We ran MACE-MPA-0 (machine-learned potential) on LaGdO2Te (space group P3m1) (remark: without LO-TO splitting) and found that its highest zone-center phonon is 372 cm-1. When CuAu-type In0.5Ga0.5P is calculated with PBE (remark: without LO-TO splitting), the highest zone-center phonon is 326 cm-1. As measured, In0.5Ga0.5P (alloy, F-43m) has a highest zone-centre phonon of 372 cm⁻¹ (infrared transmission). We ran GFN1-xTB (tight binding) on hcp Ir (space group P63/mmc) (-1% biaxial strain in the (0001) plane) (remark: without LO-TO splitting) and found that its highest zone-center phonon is 108 cm-1. We ran PET-OMat-S (machine-learned potential) on Sb2RuFeO6 (space group R3) (remark: without LO-TO splitting) and found that its highest zone-center phonon is 625 cm-1. We ran PBE+D3(BJ) on Zn2AsI (space group R3m) (remark: without LO-TO splitting) and found that its highest zone-center phonon is 261 cm-1. When FeTeS (space group Pmn21) (shear strain of +4.5% between the [001] and [100] directions) is calculated with PBEsol (remark: without LO-TO splitting), the highest zone-center phonon is 364 cm-1. When InGaAlP3 (space group Cm) (-4.5% axial strain in the [010] direction) is calculated with PBE (remark: without LO-TO splitting), the highest zone-center phonon is 427 cm-1. We ran PET-OMat-S (machine-learned potential) on HPTe3 (space group R-3) (remark: without LO-TO splitting) and found that its highest zone-center phonon is 669 cm-1. We ran LDA on B2NAs (space group P-4m2) (biaxially strained by +1% in the (110) plane) (remark: doubtful: differences from other cells or methods may come from unequal k-meshes, smearings or other settings; without LO-TO splitting) and found that its highest zone-center phonon is 843 cm-1. We ran SevenNet-0+D3(BJ) (machine-learned potential) on 1T-SnSe2 (space group P-3m1) (-3% uniaxial strain along [1-100]) (remark: without LO-TO splitting) and found that its highest zone-center phonon is 199 cm-1. We ran RPBE on NaCl-type HfC (biaxially strained by +2% in the (001) plane) (remark: without LO-TO splitting) and found that its highest zone-center phonon is 449 cm-1. When trigonal Te (space group P3221) is calculated with r2SCAN (remark: without LO-TO splitting), the highest zone-center phonon is 142 cm-1. As measured, it has a highest zone-centre phonon of 140 cm⁻¹ (trigonal, 300 K, Raman scattering).